compound, space group, system, method, remark, magnetic moment [μB per atom], experimental value
Ag3Fe3O4, "R-3m, #166", constrained to the Ag3Au3O4 lattice, r2SCAN, -, 1.10, -
BiEu2Sb2, "Immm, #71", -, AM05+U, -, 2.81, -
In2Zn2FePdTi2, "P-4m2, #115", -, r2SCAN, doubtful, 0.13, -
Fe3V, "Pm-3m, #221", uniaxial strain ε = -0.5% along [111], SCAN, doubtful, 1.19, -
L12 CrPt3, Pm-3m, -1.5% biaxial strain in the (001) plane, r2SCAN+SOC, -, 0.74, "CrPt3 (Pm-3m): net moment 0.63 μB/atom (from the magnetisation, on an annealed alloy)"
orthorhombic copper metagermanate, -, uniaxial strain ε = -1.5% along [010], LDA+U, not the ground state, 0.20, -
WMoF10, "P-1, #2", -, HISS, -, 0.17, -
CuCl3, C2/m, -3.6% uniaxial strain along [001], PBEsol+D3(BJ), -, 0.00, -
MnCoO3, "R3, #146", -, HSE06, doubtful: the result may owe much to the strain of another method's geometry, 0.40, "MnCoO3 (ilmenite, R-3): saturation moment per atom 0.144 μB (extrapolated to 0 K and infinite field)"
CoNi2Cu, P4/mmm, on the lattice of CoPt2Cu, PBEsol, -, 0.77, -
MgCdVO4, Cm, -, OFR2, -, 0.14, -
CoPt3, R-3m, -, PBEsol, -, 0.70, Co0.25Pt0.75 (Pm-3m): saturation moment per atom 0.61 μB